PET-MAD-S 1.6 (machine-learned potential) run on hexagonal silver antimonide Ag₃Sb [P6̄m2], +1% biaxial strain in the (0001) plane finished: energy relative to the unstrained structure = 1.259 meV/atom, direction-averaged in-plane stress σ_ip (positive for tension) = 0.981 GPa
GGA-PBEsol run on CuPbF6 [P-1] finished: longest F bond length in the first coordination shell = 2.122 angstrom
LDA run on monoclinic ordered Mg₀.₅Zn₀.₅O [Cm] finished: conduction-band effective mass = 0.25 m₀
PET-OMat-S (machine-learned potential) run on tetragonal vanadium oxide VO₂ [I4/m] (remark: doubtful: it relaxed to a cell whose proportions differ from the given one's by over 8%) finished: cell volume per atom = 12.7 Å³/atom; vs expt.: VO2 (P21/c): volume 9.84 Å³/atom (diffraction)
PET-OMat-S (machine-learned potential) run on SnWO5 [Pm], +3.6% uniaxial strain along [001] finished: energy relative to the unstrained structure = 4.507 meV/atom, uniaxial normal stress (compression negative) = 2.235 GPa
GFN1-xTB (tight binding) run on NbSSe [P-3m1] finished: electronic density of states near the Fermi level (within about 0.2 eV) = 1.517 states/eV per atom
GGA-PBE run on B1 TaC finished: cell volume per atom = 11.2 Å³/atom; vs expt.: volume 11.04 Å³/atom (diffraction)
r²SCAN run on tetragonal titanium oxide TiO₂ [P4₂/nmc], on the lattice of HfO2 finished: minimum optical phonon frequency ω_min at the Γ point (imaginary modes negative) = -139.5 cm-1, mean electronic dielectric constant ε_∞ = 7.732, direction-averaged n(0) = 2.781, signed birefringence (n_ε − n_ω) = -0.567; vs expt.: unstrained TiO2 (anatase, I41/amd): refractive index 2.52 (mean index); unstrained TiO2 (rutile, P42/mnm): electronic permittivity 7, size of the birefringence 0.287 (visible)
GGA-PBE run on tetragonal Sr₃Ru₂O₇, -2% uniaxial strain along [100] finished: electronic density of states near the Fermi level (within about 0.4 eV) = 0.427 states/eV per atom, spin polarization ratio near the Fermi energy = -22.65 %, maximum site-projected spin moment = 0.981 μ_B, uniaxial normal stress (compression negative) = -5.016 GPa
MACE-MPA-0 (machine-learned potential) run on B27 TiSi, +0.8% uniaxial strain along [001] finished: cell volume per atom = 14.8 Å³/atom
r²SCAN run on In2PAs [R3m] finished: calculated E_g^dir = 0.477 eV
SevenNet-0 (machine-learned potential) run on orthorhombic Ag-Cu-Sn compound Ag₃Cu₃Sn₂ [Amm2], -0.5% uniaxial strain along [010] finished: energy relative to the unstrained structure = 0.055 meV/atom, uniaxial normal stress (compression negative) = -0.211 GPa
revPBE+D3 run on SnGeO4 [Pmn21], +1.5% uniaxial strain along [100], other dimensions held finished: directional harmonic mean hole mass ⟨1/m_h*⟩⁻¹ = 1.556 m₀
GGA-PBEsol run on trigonal Au-Ag-Al compound Au₅Ag₆Al₃ [P3m1] finished: ΔH_f = -0.09 eV atom⁻¹
LDA run on Pd finished: C44 = 82.99 GPa, Poisson's ratio (Hill) = 0.383, longitudinal wave speed c_L in a polycrystal = 4.970 km/s, S-wave velocity of the polycrystalline material = 2.166 km/s, Debye temperature from elastic constants = 300.7 K; vs expt.: C44 71.7 GPa (single crystal, 300 K, adiabatic), Poisson's ratio 0.385 (fcc), longitudinal speed of sound 4.68 km/s (polycrystal), transverse speed of sound 1.958 km/s (298 K, quasi-isotropic), Debye temperature 275 K (fcc, 298 K, calorimetric)
GGA-PBE run on Pb2TiSnO6 [P4/mmm] finished: cell volume per atom = 13.2 Å³/atom